Simulation summary

PtZrGe [Pnma, No. 62], biaxially strained by +1% in the (001) plane; DFT (PBEsol); volume 17.0 Å³/atom [experiment: unstrained PtZrGe (Pnma): volume 16.91 Å³/atom (295 K, diffraction)]
SrMg2InGe [I4mm]; DFT (PBEsol); volume 25.0 Å³/atom
SrRu2Ga5 [Immm]; hybrid DFT (HSE06); volume 18.7 Å³/atom
ordered Ba0.8Ca0.2Te [R-3m, No. 166]; DFT (r2SCAN); volume 41.6 Å³/atom
Cr6V7 [R-3m, No. 166], biaxially strained by +3% in the (0001) plane; DFT (r2SCAN); volume 13.0 Å³/atom
In3AgSb3 [I4mm, No. 107]; BEEF-vdW; volume 27.0 Å³/atom
Ta2Eu2O7 [Cmcm, No. 63]; PBE+U; volume 14.4 Å³/atom [experiment: volume 13.88 Å³/atom (diffraction)]
In3AgAs2Te2 [P-4m2, No. 115]; OFR2; volume 30.5 Å³/atom